Task: estimate the r2SCAN result for Nd1 Si2 Tc2 (space group I4/mmm) (remark: 4f moments left out; the magnetic order is undecided).
Answer: maximum on-site magnetic moment 0.52 Bohr magnetons, μ_0M_s 0.16 T, magnitude of the spin polarization at the Fermi level 7 % and energy advantage of parallel spin alignment over the best alternative arrangement 4.5 meV per magnetic atom

Q: What does r2SCAN give for MnPdAl (space group P63/mmc)?
A: The maximum on-site magnetic moment is 3.95 Bohr magnetons, the μ_0M_s is 1.06 T, the magnitude of the spin polarization at the Fermi level is 1 % and the energy advantage of parallel spin alignment over the best alternative arrangement is 29 meV per magnetic atom.

Task: estimate the r2SCAN result for EuSiF6 (space group R-3m) (remark: the magnetic order is undecided).
Answer: maximum on-site magnetic moment 6.86 Bohr magnetons, μ_0M_s 0.87 T and energy advantage of parallel spin alignment over the best alternative arrangement 0.0 meV per magnetic atom

Task: estimate the r²SCAN+D4 result for I2 O3 Te4 Ti6 (space group Immm).
Answer: maximum on-site magnetic moment 0.92 Bohr magnetons, μ_0M_s 0.00 T and magnitude of the spin polarization at the Fermi level 23 %

Q: What does r²SCAN+U give for ferrous iodide (FeI2) (space group C2/m)?
A: The maximum on-site magnetic moment is 3.65 Bohr magnetons, the μ_0M_s is 0.00 T and the energy advantage of parallel spin alignment over the best alternative arrangement is -1 meV per magnetic atom.
Experiment gives FeI2 (P-3m1) an ordered moment of 3.7 μB (for Fe).

Task: estimate the r²SCAN+U result for vanadium trioxide (V2O3) (space group C2/m).
Answer: maximum on-site magnetic moment 1.58 Bohr magnetons, μ_0M_s 0.00 T and energy advantage of parallel spin alignment over the best alternative arrangement -24 meV per magnetic atom
Experimentally, V2O3 (monoclinic) has an ordered moment of 1.2 μB (for V, low-temperature phase).

Task: estimate the r2SCAN result for K1 Mn2 N2 (space group I4/mmm).
Answer: maximum on-site magnetic moment 3.04 Bohr magnetons, μ_0M_s 0.00 T and magnitude of the spin polarization at the Fermi level 0.0 %

Q: What does r²SCAN+U give for Co1 F4 Na2 (space group Pbam) (remark: the magnetic order is undecided)?
A: The maximum on-site magnetic moment is 2.62 Bohr magnetons, the μ_0M_s is 0.00 T and the energy advantage of parallel spin alignment over the best alternative arrangement is 0.0 meV per magnetic atom.

Q: What does r²SCAN+rVV10 give for CmBO3 (space group P212121)?
A: The maximum on-site magnetic moment is 6.35 Bohr magnetons, the μ_0M_s is 0.00 T and the energy advantage of parallel spin alignment over the best alternative arrangement is -13.3 meV per magnetic atom.

Task: estimate the r²SCAN+U result for Cr1 Mn2 O6 Sb1 (space group R3).
Answer: maximum on-site magnetic moment 4.17 Bohr magnetons, μ_0M_s 0.00 T and energy advantage of parallel spin alignment over the best alternative arrangement -31 meV per magnetic atom
When Cr1 Mn2 O6 Sb1 (P21/c) is measured, the ordered moment is 4.8 μB (for Mn, 2 K, neutron powder diffraction).

Task: estimate the PBE result for Mg2FeCo3 (space group P63/mmc).
Answer: maximum on-site magnetic moment 2.40 Bohr magnetons, μ_0M_s 0.90 T, magnitude of the spin polarization at the Fermi level 51 % and energy advantage of parallel spin alignment over the best alternative arrangement 56 meV per magnetic atom

Q: What does r²SCAN+U give for Al3Cr2V3O12 (space group R3) (remark: the magnetic order is undecided)?
A: The maximum on-site magnetic moment is 2.41 Bohr magnetons, the μ_0M_s is 0.12 T and the energy advantage of parallel spin alignment over the best alternative arrangement is -25 meV per magnetic atom.

Q: What does r²SCAN+U give for Cr1 Fe4 O8 Zn1 (space group I-4m2)?
A: The maximum on-site magnetic moment is 3.97 Bohr magnetons, the μ_0M_s is 1.23 T and the energy advantage of parallel spin alignment over the best alternative arrangement is -108 meV per magnetic atom.

Task: estimate the PBE result for Ca1 Fe3 O5 (space group Cmcm).
Answer: maximum on-site magnetic moment 3.36 Bohr magnetons, μ_0M_s 0.00 T, magnitude of the spin polarization at the Fermi level 0.0 % and energy advantage of parallel spin alignment over the best alternative arrangement -223 meV per magnetic atom
Experiment gives it an ordered moment of 4.124 μB (for Fe, 5 K, neutron powder diffraction).

Q: What does r2SCAN give for Ag2 O6 Ru1 Ta1 (space group P21/c)?
A: The maximum on-site magnetic moment is 1.32 Bohr magnetons, the μ_0M_s is 0.00 T, the magnitude of the spin polarization at the Fermi level is 0.0 % and the energy advantage of parallel spin alignment over the best alternative arrangement is -122 meV per magnetic atom.

Task: estimate the r2SCAN result for ordered Sr0.5Ca0.5RuO3 (space group Pmc21).
Answer: maximum on-site magnetic moment 1.12 Bohr magnetons, μ_0M_s 0.40 T, magnitude of the spin polarization at the Fermi level 100 % and energy advantage of parallel spin alignment over the best alternative arrangement 31 meV per magnetic atom

Task: estimate the r2SCAN result for orthorhombic YMO (space group Pnma).
Answer: maximum on-site magnetic moment 3.24 Bohr magnetons, μ_0M_s 0.00 T and energy advantage of parallel spin alignment over the best alternative arrangement -5 meV per magnetic atom
Experiment gives YMnO3 (Pnma) an ordered moment of 3.1 μB (orthorhombic, for Mn, helical magnetic structure, neutron diffraction). Experiment gives YMnO3 (hexagonal, P63cm) a saturation moment per atom of 0.04 μB (in a saturating field, average per Mn over oxygen-deficient strained film on Al2O3 with coexisting ferromagnetic and antiferromagnetic regions, SQUID magnetometry).

Task: estimate the PBE result for GdScN2 (space group R-3m).
Answer: maximum on-site magnetic moment 6.82 Bohr magnetons, μ_0M_s 1.52 T, magnitude of the spin polarization at the Fermi level 88 % and energy advantage of parallel spin alignment over the best alternative arrangement 1 meV per magnetic atom

Task: estimate the r2SCAN result for O3 Sc1 U1 (space group Imma).
Answer: maximum on-site magnetic moment 2.38 Bohr magnetons and μ_0M_s 0.53 T

Q: What does r²SCAN+rVV10 give for VSI (space group P21/m)?
A: The maximum on-site magnetic moment is 1.74 Bohr magnetons and the μ_0M_s is 0.30 T.

Q: What does r²SCAN+U give for Fe3 Li5 O10 Si2 (space group P-1)?
A: The maximum on-site magnetic moment is 3.93 Bohr magnetons, the μ_0M_s is 0.00 T and the energy advantage of parallel spin alignment over the best alternative arrangement is -77.3 meV per magnetic atom.

Q: What does r2SCAN give for Fe1 Na2 O4 Sc1 (space group P2/m)?
A: The maximum on-site magnetic moment is 3.92 Bohr magnetons, the μ_0M_s is 0.00 T and the energy advantage of parallel spin alignment over the best alternative arrangement is -16 meV per magnetic atom.

Task: estimate the PBE result for Ba2 Bi1 Ir1 O6 (space group R-3).
Answer: maximum on-site magnetic moment 0.83 Bohr magnetons, μ_0M_s 0.15 T, magnitude of the spin polarization at the Fermi level 100 % and energy advantage of parallel spin alignment over the best alternative arrangement 5 meV per magnetic atom

Task: estimate the r2SCAN result for Li1 O3 Ru1 (space group R3c).
Answer: maximum on-site magnetic moment 1.27 Bohr magnetons and μ_0M_s 0.00 T